Within r²SCAN, IrLaSr₂O₆ [R3̄] is found to have a volume of 14.8 Å3/atom.

Within r²SCAN, Tl2HgSnSe4 [I-42m] is found to have a volume of 29.0 Å3/atom.

Within r2SCAN+rVV10, Sb₂AsSe₂ [C2/m] is found to have a volume of 26.6 Å3/atom.

Within r²SCAN, lithium orthotitanate (Li₄TiO₄) [Cmcm] is found to have a volume of 9.9 Å3/atom.

AuMn₃N [Pm3̄m] was studied in r²SCAN, where its volume equals 13.0 Å3/atom.

chalcopyrite CuInSe2 [I-42d] was studied in r2SCAN+rVV10, where its volume equals 24.2 Å3/atom. In experiments on it, the volume is 24.24 Å³/atom (diffraction).

TaYGe [P4/nmm] was studied in r²SCAN, where its volume equals 21.1 Å3/atom.

TcCaO₃ [Pnma] was studied in r²SCAN, where its volume equals 11.6 Å3/atom. Experiment gives it a volume of 11.56 Å³/atom (293 K, diffraction).

GdBaSb [P4/nmm] was studied in r²SCAN, where its volume equals 36.5 Å3/atom.

Mn5Co6Ga [P-3m1] was studied in r²SCAN, where its volume equals 11.6 Å3/atom.

CuZr₂Sb₃ [P4̄m2] was studied in r²SCAN, where its volume equals 22.2 Å3/atom. When it is measured, the volume is 22.51 Å³/atom (diffraction).

IrInO₄ [P2₁/c] was studied in r²SCAN, where its volume equals 11.8 Å3/atom.